Compound, Symmetry, System, Method, Remark, Result, experiment
YGa2, "P6/mmm, #191", -, PBEsol, -, bulk modulus B 82 GPa, -
ordered Mg0.5Zn0.5O, "P3m1, #156", under biaxial strain of -2% in the (0001) plane, rigid-ion Morse (force field), -, average volume per atom 12 Å^3/atom, -
2H-stannic sulfide, -, under biaxial strain of +1% in the (0001) plane, PBE0@PBE, -, theoretical E_gap 2.6 eV, "unstrained SnS2 (P-3m1): band gap = 2.2 eV (298 K, direct)"
bcc elemental barium, -, -, PBEsol, -, cell length a 4.881 angstrom; ρ 3.922 g cm⁻³; average nearest-neighbor distance ⟨d_NN⟩ 4.227 angstrom; Ba–neighbour distance averaged over the 8 closest atoms 4.227 angstrom, "a = 5.013 Å (bcc, 299 K), density = 3594 kg/m³ (bcc)"
cubic boron monoarsenide, -, uniaxial [111] strain of +4.5%, GW (G0W0 from PBEsol), -, theoretical lowest direct band-gap energy E_dir 3.180 eV, "unstrained BAs (F-43m): smallest direct gap = 4.12 eV (298 K, ellipsometry)"
InPd2Sb, "P-6m2, #187", -, PBE, -, "near-Fermi-level density of states (DOS, window half-width ≈ 0.2 eV) 0.540 states/eV per atom; avg. Fermi velocity v_F 6.759 10⁵ m/s", -
cubic perovskite cesium calcium tribromide, -, -, PBEsol, -, bulk modulus B 22 GPa, -
TaV2 Laves phase, "Fd-3m, #227", under biaxial strain of +2% in the (001) plane, PBEsol, -, phonon-limited in-plane resistivity ρ_ab at room temperature 87.64 uOhm cm; ρ_ph(300 K) along c 75.75 uOhm cm; λ_e-ph 0.779; electron mean free path (EMFP) at room temperature 1.729 nm, -
ZnO (zinc monoxide), -, "(0001) plane strained biaxially by +2%, remaining dimensions unchanged", PBE, -, m_e* 0.12 m0, unstrained ZnO (P63mc): electron mass = 0.3 m_e
half-Heusler ScNiSb, -, under biaxial strain of +0.75% in the (001) plane, SCAN, -, theoretical lowest direct band-gap energy E_dir 1.412 eV, -
KYO2, "R-3m, #166", -, r2SCAN, -, harmonic mean of the directional hole effective masses 1.120 m0, -
TiSi3C4, "P-4m2, #115", under biaxial strain of -2% in the (001) plane, PBEsol, -, bulk modulus B 225 GPa, -
ScInAlN3, "P3m1, #156", -, r2SCAN, doubtful: it includes the strain energy of another functional's geometry, ΔH_f -1.1 eV atom⁻¹, -
SrS, Fm-3m, on the lattice of CaS, r2SCAN, -, theoretical lowest direct band-gap energy E_dir 2.926 eV, "unstrained SrS (NaCl structure, Fm-3m): smallest direct gap = 4.83 eV (2 K, at X)"
TaRhAl2, "P4/mmm, #123", -, MACE-MPA-0 (machine-learned potential), -, elastic tensor component C44 106.7 GPa; Hill-averaged Poisson ratio 0.353; longitudinal wave velocity of the polycrystalline aggregate 5.343 km s⁻¹; transverse sound velocity v_t of the polycrystalline aggregate 2.547 km s⁻¹; Debye temperature from elastic wave velocities 344.5 K, -
rock-salt lithium chloride, "Fm-3m, #225", under biaxial strain of +1.2% in the (001) plane, PBEsol, -, ρ 2.137 g cm⁻³; average nearest-neighbor distance ⟨d_NN⟩ 2.511 angstrom; d_min(Li–first shell) 2.511 angstrom; longest Li–X distance (X = first-shell neighbor) 2.561 angstrom; strain perpendicular to the (001) plane -0.756 %, "unstrained LiCl (rock salt, Fm-3m): density = 2.068 g/cm³ (295 K, X-ray density)"
cubic trilithium antimonide, -, -, PBEsol, -, average volume per atom 17 Å^3/atom, volume = 17.75 Å³/atom (diffraction)
In2AlSb3, Imm2, -, PBEsol, -, bulk modulus B 46 GPa, -
rock-salt caesium hydride, "Fm-3m, #225", -, PBEsol, -, average volume per atom 30 Å^3/atom, volume = 32.40 Å³/atom (diffraction)
rock-salt ScAs, Fm-3m, +1.2% biaxial strain in the (001) plane, PBEsol, -, ρ 4.926 g cm⁻³; average nearest-neighbor distance ⟨d_NN⟩ 2.696 angstrom; d_min(As–first shell) 2.696 angstrom; longest As–X distance (X = first-shell neighbor) 2.738 angstrom; strain perpendicular to the (001) plane -0.352 %, -
CaCrSe4, "I41/amd, #141", -, RPBE, -, theoretical E_gap 0.0 eV, -
Ga2AlPSb2, "I-4m2, #119", -, PET-OMat-S (machine-learned potential), -, "elastic tensor component C44 40.29 GPa; Hill-averaged Poisson ratio 0.243; theoretical Vickers hardness (H_v, empirical model) 4.899 GPa; longitudinal wave velocity of the polycrystalline aggregate 4.589 km s⁻¹; transverse sound velocity v_t of the polycrystalline aggregate 2.673 km s⁻¹; Debye temperature from elastic wave velocities 294.7 K", -
AlBAs2, "R3m, #160", under biaxial strain of +1.6% in the (0001) plane, MACE-MPA-0 (machine-learned potential), -, strain energy per atom 4.063 meV per atom; average in-plane stress (tensile positive) 2.106 GPa, -
AlBP2, P3m1, -, PBEsol, -, frequency of the lowest Γ-point optical mode (negative values denote imaginary frequencies) 120.1 cm⁻¹, -